Simulation summary

| compound | space group | theory | result | experimental value |
|---|---|---|---|---|
| Ga₂AlSbAs₂ | P3m1 | MACE-MPA-0 (machine-learned potential) | Hill shear modulus 26.90 GPa; E_VRH 69.46 GPa; C11 96.44 GPa; C12 35.98 GPa; C13 30.76 GPa; C33 111.9 GPa | - |
| In₂Al₃NP₄ | R3m | GFN1-xTB (tight binding) | Hill shear modulus 26.16 GPa; E_VRH 69.52 GPa; C11 101.0 GPa; C12 50.95 GPa; C13 44.26 GPa; C33 129.8 GPa | - |
| BaSrHfSnO6 | P42/mmc | MACE-MPA-0 (machine-learned potential) | Hill shear modulus 89.87 GPa; E_VRH 223.5 GPa; largest normal-mode wavenumber at the simulation cell's Brillouin-zone center 760.7 cm-1; relative energy vs. F4̄3m ordering 13.94 meV per atom | - |
| Na₂MnNiO₄ | I4̄m2 | PET-OMat-S (machine-learned potential) | Hill shear modulus 61.85 GPa; E_VRH 153.2 GPa; C11 187.0 GPa; C12 67.07 GPa; C13 46.83 GPa; C33 186.1 GPa | - |
| Rb₂PtH₆ | Fm3̄m | r2SCAN | Hill shear modulus 7.71 GPa; E_VRH 19.95 GPa; C11 25.85 GPa; C12 11.25 GPa; C44 7.99 GPa | - |
| Hf₄VTa₅Si₆ | P3 | PET-OMAD-S (machine-learned potential) | Hill shear modulus 79.90 GPa; E_VRH 207.4 GPa; C11 305.2 GPa; C12 147.2 GPa; C13 74.86 GPa; C33 338.9 GPa | - |
| RbGaTe₂ | P6₃/mmc | MACE-MPA-0 (machine-learned potential) | Hill shear modulus 13.73 GPa; E_VRH 35.29 GPa; C11 42.24 GPa; C12 21.91 GPa; C13 14.98 GPa; C33 58.56 GPa | - |
| cubic SrTiO₃ | Pm3̄m | PBE | Hill shear modulus 108.7 GPa; E_VRH 268.5 GPa; C11 312.5 GPa; C12 97.51 GPa; C44 109.5 GPa | shear modulus 115 GPa, Young's modulus 285 GPa, C11 318.1 GPa (cubic, single crystal), C12 102.7 GPa (single crystal, 300 K), C44 123.6 GPa (single crystal, 293 K, ultrasonic) |